{"compound": "Hg2SSe", "space_group": "P3m1", "method": "Stillinger-Weber (force field)", "remark": "without LO-TO splitting", "top zone-centre optical mode [cm⁻¹]": 339}
{"compound": "L10 MnPd", "space_group": "P4/mmm", "method": "PBE", "lattice parameter a [Å]": 2.846, "c lattice constant [Å]": 3.658, "experiment": "a = 2.877, c = 3.585 Å (diffraction)"}
{"compound": "matlockite-type BaFI", "system": "(100) surface, 6.9 Å film", "method": "RPBE", "valence band maximum below the vacuum level [eV]": 4.7}
{"compound": "B4 zinc oxide", "system": "(10-10) surface, 5.6 Å film", "method": "HSE06@PBE", "computed E_g (direct) [eV]": 2.998, "experiment": "bulk ZnO (P63mc): band gap 3.4 eV (0 K)"}
{"compound": "hexagonal Se4 Ta1 V1", "space_group": "P-6m2", "system": "neutral Ta monovacancy (v_Ta), 24-atom cell, from the pure elements", "method": "LDA", "remark": "doubtful: it includes the strain energy of another functional's geometry", "defect formation energy [eV]": 4.1}
{"compound": "monoclinic ordered Hf0.5Zr0.5S2", "space_group": "C2/m", "system": "2D slab, 2 layers", "method": "optB88-vdW", "hole effective mass (harmonic mean over directions) [m_e]": 0.264}
{"compound": "rhombohedral As3 Mg2 Sn2", "space_group": "R3m", "system": "(11-20) surface, 10.1 Å film", "method": "PBE", "workfunction [eV]": 4.2}
{"compound": "rhombohedral Ag2 Br1 Cl4 Cu3", "space_group": "R3m", "system": "(11-20) surface, 3.9 Å film", "method": "PBE", "EA [eV]": 3.8}
{"compound": "hexagonal sodium peroxide", "space_group": "P-62m", "method": "HSE06@PBE", "computed widest band gap in the vicinity of the Fermi level [eV]": 3.801, "computed occupied-unoccupied gap [eV]": 3.801}
{"compound": "Co3NiSi8", "space_group": "Pm-3m", "method": "MACE-MPA-0 (machine-learned potential)", "volume [Å³ per atom]": 13}
{"compound": "monoclinic Cd1 S1 Se3 Te2 Zn5", "space_group": "Cm", "method": "LDA", "mean S–neighbor distance (4 nearest neighbors) [Å]": 2.357, "mean Te–neighbor distance (4 nearest neighbors) [Å]": 2.580}
{"compound": "YBa2Cu3O7", "space_group": "Pmmm", "system": "N substituting for O (site 2 of 4), 14.3% N", "method": "r2SCAN", "lattice parameter a [Å]": 3.750, "b-axis length [Å]": 3.926, "c lattice constant [Å]": 11.73, "average bond length at the dopant site (2 nearest neighbors) [Å]": 1.916, "relative change in volume per atom [%]": 0.345}
{"compound": "paraelectric antimony sulfoiodide", "method": "r2SCAN0", "computed widest band gap in the vicinity of the Fermi level [eV]": 3.124, "computed occupied-unoccupied gap [eV]": 3.124, "experiment": "optical gap 1.95 eV (paraelectric, 300 K, optical absorption edge)"}
{"compound": "trigonal Mn1 Se2 Zn1", "space_group": "P-3m1", "method": "MACE-MPA-0 (machine-learned potential)", "G_Hill [GPa]": 15.21, "VRH-averaged elastic modulus E [GPa]": 42.36, "elastic stiffness c11 [GPa]": 94.54, "elastic stiffness c12 [GPa]": 57.45, "elastic stiffness c13 [GPa]": 45.02, "elastic stiffness c33 [GPa]": 109.0}
{"compound": "rhombohedral ordered SnS0.5Se0.5", "space_group": "R-3m", "system": "(11-20) surface, 4.1 Å film", "method": "optB86b-vdW", "remark": "doubtful: it includes the strain energy of another functional's geometry", "specific surface energy [J m-2]": 0.3}
{"compound": "In2Al5", "space_group": "C2/m", "system": "(100) surface, 8.9 Å film", "method": "PET-OMat-S (machine-learned potential)", "specific surface energy [J m-2]": 0.7}
{"compound": "trigonal Be2 Si2 Ta1 Y1", "space_group": "P-3m1", "system": "Lu incorporated on the Y sublattice (Lu_Y), 1 in 4", "method": "PBEsol", "energy of substitution [eV]": 0.2}
{"compound": "α-PbO2-type germanium dioxide", "system": "(001) surface, 4.8 Å film", "method": "rigid-ion Morse (force field)", "specific surface energy [J m-2]": 1.8}
{"compound": "monoclinic Ti1 W2", "space_group": "C2/m", "system": "(100) surface, 7.8 Å film", "method": "PBE", "computed band gap [eV]": 0.0}
{"compound": "triclinic manganese disulfide", "space_group": "P-1", "system": "2D slab, 2 layers", "method": "PBE+D3(BJ)", "hole effective mass (harmonic mean over directions) [m_e]": 6.769}
{"compound": "orthorhombic C1 Hf2 N1", "space_group": "Pmmn", "method": "MACE-MPA-0 (machine-learned potential)", "volume [Å³ per atom]": 12}
{"compound": "orthorhombic Ni1 Pd1 Si2", "space_group": "Pmc2_1", "system": "(010) surface, 17.5 Å film", "method": "PBEsol", "average nearest-neighbor distance [Å]": 2.325, "distance between the top and bottom atomic planes of the slab [Å]": 16.34, "min. internuclear distance [Å]": 2.287}
{"compound": "trigonal Al1 N4 Ti3", "space_group": "P3m1", "system": "neutral Al monovacancy (V_Al), 32-atom cell, from the pure elements", "method": "PBE", "remark": "doubtful: it includes the strain energy of another functional's geometry", "defect formation energy [eV]": 2.4}
{"compound": "tetragonal Cd1 Cs1 N2 Y1", "space_group": "P-4m2", "method": "PBEsol", "elastic stiffness c44 [GPa]": 2.48, "Poisson's ratio from the Hill-averaged bulk and shear moduli": 0.335}